Simulation summary

Calculations on ordered Cd<sub>0.5</sub>Hg<sub>0.5</sub>S in P3m1, #156 with HSE03 yield a computed energy band gap of 1.03 eV.

Calculations on MgLi in P-3m1, #164 (4/4 SL) with PBEsol yield a density of states N(E) averaged over approximately E<sub>F</sub> ± 0.4 eV of 0.422 states/eV per atom.

With RPBE, we obtain for a sheet of WSeTe (two layers, turned 180°, Se over a hollow) a computed energy band gap of 0.90 eV.

Calculations on cubic perovskite TiBaO<sub>3</sub> with r²SCAN+rVV10 yield a computed energy band gap of 2.05 eV. In experiments on TiBaO3 (Pm-3m), the band gap is 3.41 eV (thermal gap from high-temperature equilibrium conductivity (above 600 C), conductivity minimum vs PO2).

With PBE+D3(BJ), we obtain for a two-dimensional (2D) nanosheet of PtSSe (bilayer, one layer rotated by 180°, Se directly above Se) a unit-cell edge length a of 3.628 Å, an average nearest-neighbor distance of 2.443 Å, a vertical height h between the lowest and highest atoms of 7.758 Å and a centre-to-centre interlayer spacing of 5.197 Å.

With r²SCAN+SOC, we obtain for CsCl-type CsBr in Pm-3m a computed energy band gap of 5.02 eV. Experimentally, it has a band gap of 7.3 eV.

Calculations on a two-dimensional (2D) nanosheet of ordered In<sub>0.5</sub>Ga<sub>0.5</sub>Se with PBE+D3(BJ) (remark: doubtful) yield an EA of 4.28 eV.

With HSE06@PBE, we obtain for a two-dimensional (2D) nanosheet of MoSeTe (double layer, interlayer rotation 180°, Te at the Mo top site) (remark: doubtful) an IP of 5.57 eV.

Calculations on ordered Al<sub>0.5</sub>Ga<sub>0.5</sub>Sb in P3m1, #156 with MACE-MPA-0 (machine-learned potential) yield a ΔH<sub>f</sub> of -0.17 eV per atom.

Calculations on a two-dimensional (2D) nanosheet of GaS (double layer, interlayer rotation 180°, S at the Ga top site) with PBE+D3(BJ) yield a bilayer binding energy of 0.286 J m-2.

With PBEsol, we obtain for Re<sub>4</sub>Nb<sub>2</sub>TiTa in P2/m, #10 (1/1 SL) a cell volume per atom of 15.6 Å³/atom.

With PBE+D3(BJ), we obtain for a two-dimensional (2D) nanosheet of SnS<sub>2</sub> (2L, θ = 0°, S aligned over a deeper S atom) a unit-cell edge length a of 3.667 Å, an average nearest-neighbor distance of 2.584 Å, a vertical height h between the lowest and highest atoms of 8.790 Å and a centre-to-centre interlayer spacing of 5.825 Å.

Calculations on MoVSSeTe<sub>2</sub> in P3m1, #156 (1/1 SL) with HSE06 yield a net magnetic moment μ of 0.17 μB per atom.

Calculations on CsSnIBr2 in P4/mmm with PBEsol yield a cell volume per atom of 41.3 Å³/atom.

With PBEsol, we obtain for wurtzite InSb a cell volume per atom of 34.2 Å³/atom. Measurements on InSb (F-43m) find a volume of 34.12 Å³/atom (diffraction).

Calculations on a two-dimensional (2D) nanosheet of TiSe<sub>2</sub> (two monolayers stacked with a 180° twist, selenium above deeper-lying selenium) with LDA yield a density of states N(E) averaged over approximately E<sub>F</sub> ± 0.2 eV of 0.314 states/eV per atom and a bilayer binding energy of 0.235 J m-2.

With PBE, we obtain for Ni<sub>2</sub>PdPt<sub>3</sub>Fe<sub>2</sub> in Pmm2, #25 a net magnetic moment μ of 1.16 μB per atom.

With r²SCAN+rVV10, we obtain for PdCuSnBi in P3m1 a cell volume per atom of 20.5 Å³/atom.

Calculations on a two-dimensional (2D) nanosheet of Bi<sub>2</sub>Se<sub>2</sub>Te (bilayer, one layer rotated by 180°, Se directly above Se) with HSE06@PBE yield a computed minimum direct band gap of 1.625 eV.

Calculations on a two-dimensional (2D) nanosheet of HfSe<sub>2</sub> (bilayer, one layer rotated by 180°, Se directly above Se) with optB86b-vdW yield an EA of 5.67 eV.

Calculations on TiMoN2 in P-6m2 with LDA yield a cell volume per atom of 9.4 Å³/atom.

With PBEsol0, we obtain for ordered Si<sub>0.5</sub>Ge<sub>0.5</sub> in I-4m2, #119 (3/3 SL) (remark: doubtful: differences from other cells or methods may come from unequal k-meshes, smearings or other settings) a computed energy band gap of 1.66 eV. As measured, Si0.5Ge0.5 (alloy, amorphous) has an optical gap of 1.45 eV (film, hydrogenated a-Si,Ge:H, about 50 at.% Ge, glow discharge, Tauc plot).

With PBE, we obtain for PtAg in Pmmn, #59 (4/4 SL) a cell volume per atom of 16.5 Å³/atom.

Calculations on IrNiY in Imma, #74 (1/1 SL) with PET-OMat-S (machine-learned potential) yield a cell volume per atom of 16.7 Å³/atom.

With AM05, we obtain for NbTaSrLi<sub>2</sub>O<sub>7</sub> in I4mm, #107 (1/1 SL) a hole eff. mass (directional harmonic avg.) of 1.562 m_e.

Calculations on ZrHfCN in P3m1, #156 (1/1 SL) with MACE-MPA-0 (machine-learned potential) yield a ΔH<sub>f</sub> of -1.29 eV per atom.

Calculations on ordered LiTa<sub>0.5</sub>Nb<sub>0.5</sub>O<sub>3</sub> in R3, #146 (2/2 SL) with GLLB-SC (remark: doubtful) yield a CBM effective mass of 1.66 m_e.

Calculations on ordered Ta<sub>0.5</sub>Nb<sub>0.5</sub>As<sub>0.25</sub>P<sub>0.75</sub> in Cm, #8 (1/1 SL) with PBEsol (remark: doubtful: it includes the strain energy of another functional's geometry) yield a ΔH<sub>f</sub> of -0.96 eV per atom.

Calculations on Hf<sub>4</sub>CN in P-42<sub>1</sub>m, #113 (2/2 SL) with PBE yield a density of states N(E) averaged over approximately E<sub>F</sub> ± 0.4 eV of 0.476 states/eV per atom.

Calculations on LaGdPt2Bi2 in P-4m2 (1 + 1 superlattice) with RPBE yield a maximum local spin moment of 7.084 μ_B.

With PBEsol, we obtain for Re<sub>3</sub>Mo in P-6m2, #187 a density of states N(E) averaged over approximately E<sub>F</sub> ± 0.4 eV of 1.004 states/eV per atom.

With LDA, we obtain for SnZrS<sub>2</sub>Se<sub>2</sub> in C2, #5 (1/1 SL) a CBM effective mass of 0.66 m_e.